DFT results

| Compound | Symmetry | Case | experiment | Theory | Remark | Result |
|---|---|---|---|---|---|---|
| Li3MgGa4 | P-4m2 | - | - | r2SCAN | - | formation energy -0.23 eV/atom |
| Fe5Si (iron silicide) | P-62m | - | - | BLYP | - | average DOS within approximately ±0.2 eV of the Fermi level 1.155 states/eV per atom; spin polarization around the Fermi energy -49.12 %; maximum site-projected spin moment 2.380 μB |
| intermetallic Ag8Fe | I4/mmm | - | - | EAM (force field) | not the ground state | bulk modulus K 116 GPa |
| K2CaPbI6 (potassium calcium lead iodide) | Fm-3m | at the lattice parameters of K2CaPbBr6 | - | HSE06 | doubtful | electron band mass 0.29 m₀ |
| cubic double perovskite NbAlSr2O6 | - | -3% (001) biaxial strain | - | M06-2X | - | theoretical smallest direct gap 7.904 eV |
| SnCl3Br | Pmn21 | at p = 0.5 GPa | - | DD-r2SCANH | - | theoretical smallest direct gap 6.287 eV |
| AlGa5N4As2 | Cm | - | - | PET-OMat-S (machine-learned potential) | - | mean atomic volume 14.7 Å3/atom |
| MgZn2O3 (magnesium zinc oxide) | P3m1 | uniaxial [11-20] strain of +2.4%, laterally clamped | MgZn2O3 (alloy, P63mc): band gap = 3.99 eV (film, optical transmission) | OFR2 | - | theoretical smallest direct gap 1.127 eV |